Simulation summary

TaWC2 in P4/mmm, +0.75% biaxial strain in the (001) plane; PBEsol; volume 10.7 Å³/atom
Li3MnFe2O6 in C2/m; PBE+U; volume 9.4 Å³/atom
rock-salt KCl in Fm-3m; SevenNet-l3i5 (machine-learned potential); volume 32.6 Å³/atom [observed: volume 31.15 Å³/atom (diffraction)]
InGaAlSb3 in P3m1, +1.5% [1-100] uniaxial strain; PW91; volume 32.8 Å³/atom
SiC in I-4m2; PBEsol; volume 10.5 Å³/atom [observed: SiC (R3m): volume 10.36 Å³/atom (diffraction)]
RbNaO in P4/nmm; PBE; volume 23.8 Å³/atom
ZrHfO4 in P-4m2, (001) in-plane biaxial strain of -1%; PET-MAD-S 1.6 (machine-learned potential); volume 11.0 Å³/atom
CrAl2F9 in P-3m1; PBE+U; volume 12.9 Å³/atom
SrCaTi2O6 in I-42m, +0.5% [110] uniaxial strain; CHGNet 0.3.0 (machine-learned potential); volume 11.9 Å³/atom
As2Sb2SeTe5 in R3m; SevenNet-0+D3(BJ) (machine-learned potential); volume 28.3 Å³/atom
CdZnO2 in P3m1, +1.5% biaxial strain in the (0001) plane; LDA; volume 13.6 Å³/atom
In2AlGaO6 in R3, (0001) in-plane biaxial strain of +0.8%; PET-OMAD-S+D3(BJ) (machine-learned potential); volume 10.8 Å³/atom
ScIn2P2As in P-6m2, 4.5 GPa; PBE+D3(BJ); volume 24.3 Å³/atom
TaMoCo6 in P4/mmm, (001) in-plane biaxial strain of +3%; PBE; volume 12.1 Å³/atom
Ta2VRu3Si3 in Amm2; PBEsol; volume 14.0 Å³/atom
Ti2SiGe in P2/m, -3.6% [100] uniaxial strain; PBE; volume 15.1 Å³/atom
face-centered cubic Pt; PBE; volume 15.6 Å³/atom [observed: volume 15.09 Å³/atom (diffraction)]
Rb5Cl4I in P4/mmm; MACE-MPA-0 (machine-learned potential); volume 39.3 Å³/atom
KScZr2O6 in P4/mmm; MACE-MPA-0+D3(BJ) (machine-learned potential); volume 13.8 Å³/atom
WZ AlAs; MACE-MPA-0 (machine-learned potential); volume 23.5 Å³/atom [observed: AlAs (F-43m): volume 22.67 Å³/atom (diffraction)]
half-Heusler ScNiSb in F-43m; WC; volume 18.4 Å³/atom
CuPt-ordered Ga2AsSb in R3m, -0.75% biaxial strain in the (0001) plane; r2SCAN; volume 25.5 Å³/atom
KSbHf2O6 in I-42m; MACE-MPA-0 (machine-learned potential); volume 13.6 Å³/atom
Mg6S3Se2Te in Cm; PBEsol; volume 25.3 Å³/atom
In3GaO6 in R3; PET-OMat-S+D3(BJ) (machine-learned potential); volume 12.2 Å³/atom
Mn2Co2PdNi3 in Pmm2; PET-OMat-S (machine-learned potential); volume 11.9 Å³/atom
Zr2Ti2CN3 in R-3m, (0001) in-plane biaxial strain of +0.75%; r2SCAN; volume 11.1 Å³/atom
LaBi2AlO6 in R3; MACE-MPA-0 (machine-learned potential); volume 14.8 Å³/atom
rhombohedral BaTiO3, (0001) in-plane biaxial strain of +2.4%; PET-OMat-S+D3(BJ) (machine-learned potential); volume 13.7 Å³/atom [observed: unstrained BaTiO3 (R3m): volume 12.84 Å³/atom (diffraction)]
Ni3Fe in R-3m, (0001) in-plane biaxial strain of -1.5%; PBEsol; volume 10.3 Å³/atom [observed: unstrained Ni3Fe (Pm-3m): volume 11.14 Å³/atom (diffraction)]
V4InC3 in P6_3/mmc, (0001) in-plane biaxial strain of +1.5%; PET-OMAD-S (machine-learned potential); volume 11.0 Å³/atom
Y2GaAs3 in P-6m2; PET-MAD-S 1.6 (machine-learned potential); volume 23.4 Å³/atom